First-principles data

In2GeSe [I-42d, tetragonal], (001) surface by DFT (r2SCAN) → E_surf 0.64 J/m²
Cd3Te2S [Cc], temperature: 600, bands: hse06, carriers: electrons, doping: 19 by AMSET without the carriers' screening of phonons (r²SCAN's bands fitted to HSE06's, with spin-orbit coupling) → AMSET electron drift mobility at T = 600 K 166 cm² V⁻¹ s⁻¹, AMSET electron mobility along the second-best axis at 600 K 168 cm² V⁻¹ s⁻¹, ratio of POP to total scattering rate for electrons in the pristine crystal at T = 600 K 97 %, inverse electron lifetime due to polar phonons in the impurity-free crystal at 600 K 77.1 per ps, AMSET carrier mobility at an n-type doping level of 10¹⁹ cm⁻³ and T = 600 K 124 cm² V⁻¹ s⁻¹, σ (AMSET, ne = 10¹⁹ cm⁻³, T = 600 K) 198 S/cm
La2O4 [C2/m, monoclinic] by hybrid DFT (HSE06) → calculated smallest direct band-gap energy Eg,dir 5.44 eV
ZnMg8N6 [P6_3/mcm, hexagonal] by AMSET without the carriers' screening of phonons (r²SCAN's bands fitted to HSE06's, with spin-orbit coupling) → fraction of hole scattering due to polar phonons in the pure crystal at 900 K 95 %, p-type power factor anisotropy at 900 K (AMSET, best-axis peak over worst-axis value at the same doping) 22.6, AMSET best-axis power factor S²σ at optimal hole doping at 900 K 9.6 μW/(cm K²), hole conductivity σp from AMSET (10¹⁹ holes/cm³, 900 K) 2 S/cm, hole mobility at p = 10¹⁹ cm⁻³ and 900 K (AMSET) 1 cm² V⁻¹ s⁻¹
NaSi2N3 [Cmc2_1, orthorhombic] by hybrid DFT (HSE06) → calculated band gap 5.81 eV
Ga3Ge [Fm-3m] by DFT (r2SCAN) → r.m.s. velocity on the Fermi surface 15.66 10⁵ m/s, ωp (E ∥ a) 11.92 eV, plasma frequency ωp along b 11.92 eV, intraband plasma frequency for c-axis polarisation 11.92 eV
La(IO3)3 [Cc] by DFT (r2SCAN) → low-frequency dielectric constant 12.2
SnNi2Y2 [Immm, orthorhombic], (001) surface, without spin polarization by DFT (PBEsol) → work function Φ 2.40 eV
Ag2SrGeS4 [I-42m, tetragonal], (101) surface by DFT (r2SCAN) → E_surf 0.45 J/m²
BiAlCdTe [R3m, rhombohedral] by Boltzmann equation in r²SCAN → coherence fraction κC/(κP + κC) at 300 K from r2SCAN BTE calculations 1.00 %, κL,max/κL,min at 300 K (r2SCAN, BTE) 1.15, lowest directional κL at 300 K (r2SCAN, phonon BTE) 6.10 W/(m K), mean phonon Γ/ω at 300 K (r2SCAN BTE) 1.10 %, r2SCAN BTE lattice thermal conductivity at 300 K, averaged over x, y and z 6.71 W/(m K), mean phonon thermal conductivity κph at 300 K and 20 nm grain size calculated with the r2SCAN functional 1.7 W/(m K)
ordered Mg0.5Cd0.5Ga2S4 [P-4, tetragonal], (201) surface by DFT (r2SCAN) (remark: perhaps lowered by a distortion) → E_surf 0.61 J/m²
Sc6ZnTe2 [P-62m] by DFT (r2SCAN) → formation energy per atom -0.70 eV/atom
Ba2YTaO6 [I4/m] by hybrid DFT (HSE06) → calculated band gap 5.08 eV; vs measured: Ba2YTaO6 (Fm-3m): band gap 4.6 eV (powder, diffuse reflectance)
chalcopyrite ZnGeP2 [I-42d] by an optimally tuned hybrid with spin-orbit coupling → calculated band gap 1.89 eV; vs measured: band gap 2.2 eV
RaSrZr2O6 [P4/mmm] by r²SCANh → calculated smallest direct band-gap energy Eg,dir 4.93 eV, calculated band gap with SOC 4.63 eV, crystallographic density Dx 6.70 g/cm^3, energy above the convex hull of competing phases 24 meV/atom
xanthiosite (nickel arsenate) [P2_1/c, monoclinic] by r²SCAN+U → bulk modulus K 135 GPa
InAu4Li [C2/m, monoclinic] by DFT (r2SCAN) → formation energy per atom -0.31 eV/atom
Hg2CuBSe4 [I-42m, tetragonal] by hybrid DFT (HSE06) → calculated band gap 0.81 eV
Tm2CdIn5 [Pbam], (010) surface by DFT (r2SCAN) → work function Φ 3.85 eV
sodium orthoplumbate [P-1, triclinic] by DFT (r2SCAN) → κ_lat along the a axis at 300 K from the phonon Boltzmann equation in r2SCAN 2.38 W/(m K), κph(300 K) parallel to b from the Peierls–Boltzmann equation at the r²SCAN level 2.48 W/(m K), lattice contribution to the c-axis thermal conductivity at 300 K from Boltzmann transport theory at the r2SCAN level 2.21 W/(m K), phonon mean free path at which the normalized cumulative κL reaches 0.5 (BTE with r2SCAN, T = 300 K) 25.9 nm, average lattice thermal conductivity κL at 300 K without isotope scattering (Boltzmann transport equation, r2SCAN) 2.43 W/(m K), four-phonon (4ph) share of scattering among the phonons responsible for heat transport at 300 K from the Peierls–Boltzmann equation in r2SCAN 8.6 %
AlNb4C3 [P6_3/mmc, hexagonal] by phonons alone in r²SCAN, at 300 K → electron mean free path λ at 300 K (r2SCAN, with any SOC correction) 5.6 nm, phonon contribution to the electrical resistivity at 300 K 42.60 uOhm cm; vs measured: resistivity 75 μΩ cm (polycrystal, 295 K)
Ti4O3N [Pm-3m, cubic] by DFT (r2SCAN) → maximum atomic magnetic moment μ_max 0.73 Bohr magnetons, magnetic polarization J 0.04 T, Fermi-level spin polarization magnitude 1 %
LiOH·H2O [C2/m, monoclinic] by DFT (r2SCAN) → atomic volume 7.5 Å³/atom; vs measured: volume 7.59 Å³/atom (diffraction)
ZnHf3N [Cmcm, orthorhombic], (001) surface by r²SCAN+rVV10 → E_surf 2.41 J/m²